Task: estimate the r2SCAN+rVV10 result for SnBe₂SiP₄ (I4̄).
Answer: shear modulus 63 GPa and Young's modulus 154 GPa

Q: What does r2SCANh give for Os₂RuV₂Te (I4/mmm)?
A: The volume is 18.0 Å³ per atom.

Q: What does r2SCAN give for Ba8O(O2)7 (I4mm)?
A: The density is 5.63 g/cm³, the energy above competing phases is 4 meV/atom and the cohesive energy is 4.70 eV/atom.

Task: estimate the r2SCAN result for Ni₂SmSi₂ (I4/mmm).
Answer: volume 15.2 Å³ per atom
In the lab, it shows a volume of 15.30 Å³/atom (diffraction).

Q: What does r2SCAN give for Au₂Co₃Ta₄ (I4/mmm)?
A: The theoretical band gap is 0.00 eV.

Task: estimate the r2SCAN+rVV10 result for a (001)-oriented surface of Cu₂NS₄ (P2/m).
Answer: work function 4.15 eV

Task: estimate the r2SCAN result for TcNb₁₀Bi₄TeO₃₆ (P1).
Answer: volume 13.0 Å³ per atom

Task: estimate the r2SCAN result for Nb₂SrO₄ (Pmm2).
Answer: formation energy -2.89 eV per atom

Task: estimate the r2SCAN result for ZnCo₂W (Fm3̄m).
Answer: density 12.37 g/cm³, energy above competing phases 69 meV/atom, cohesive energy 4.68 eV/atom and states at Fermi level 0.21 per eV per atom

Task: estimate the r2SCAN result for La16MnIr15O48 (P-1) (remark: the magnetic order is undecided).
Answer: net magnetic moment 0.05 μB per atom

Q: What does RPBE give for a (010)-oriented surface of Ni₄ScGe (Cmmm) (remark: on the ScGe side of (010), nearest to Ge)?
A: The barrier to splitting gaseous N2 in RPBE is 1.38 eV, the barrier to splitting adsorbed N2 in RPBE is 1.58 eV, the transition-state energy for splitting N2 in RPBE is 1.38 eV and the energy of N2's fragments side by side in RPBE is 0.11 eV.

Q: What does r2SCAN give for Ni7ZnP2 (I4/mmm)?
A: The density is 7.85 g/cm³, the energy above competing phases is 21 meV/atom, the cohesive energy is 4.47 eV/atom and the states at Fermi level is 0.50 per eV per atom.

Q: What does r2SCAN give for Ti₈Hf₄Pd₃AgS₂₄ (P3̄1m)?
A: The net magnetic moment is 0.00 μB per atom.

Q: What does r2SCAN give for the (101) surface of CaSc2O4 (Pnma)?
A: The surface energy is 1.50 J/m².

Q: What does r2SCAN+rVV10 give for Bi₂HgLa (P4/mmm)?
A: The bulk modulus is 57 GPa.

Q: What does r2SCAN give for pseudobrookite-type TiSc₂O₅?
A: The static dielectric constant is 21.2.

Q: What does r2SCAN give for Mn₆B₂C (C2/m) (remark: the magnetic order is undecided)?
A: The largest atomic moment is 3.13 μB, the magnetisation is 0.43 T, the size of the spin polarisation at Fermi level is 18 % and the lead of parallel spins over the best other order is -59 meV per magnetic atom.

Q: What does r2SCAN give for AgVO3 (Cmcm)?
A: The theoretical band gap is 2.16 eV.

Task: estimate the r2SCAN+U result for the (011) surface of Cu(NO3)2 (Pmn21) (remark: may be polar).
Answer: surface energy 0.28 J/m²

Task: estimate the r2SCAN+U result for MnLi₂O₂ (Ibca).
Answer: largest atomic moment 3.87 μB, magnetisation 0.00 T and lead of parallel spins over the best other order -173 meV per magnetic atom

Task: estimate the r2SCAN result for Pb2GeO4 (P42/mbc).
Answer: shear modulus 20 GPa and Young's modulus 55 GPa

Task: estimate the the study of adsorption in HSE06+D4 (starting from r2SCAN+rVV10's structures) result for the (111) surface of Rb2VSe3 (Fmmm).
Answer: adsorption energy of H by HSE06+D4 0.00 eV

Task: estimate the r2SCAN result for a (100)-oriented surface of TaTi₃N₄ (Pm3̄m) (remark: on the TiTaN2 side of (100), with the saddle 0.38 eV below the gas).
Answer: barrier to splitting gaseous H2O in r2SCAN 0.00 eV

Q: What does r2SCAN give for AgSi₂P₃ (Cc)?
A: The volume is 19.4 Å³ per atom.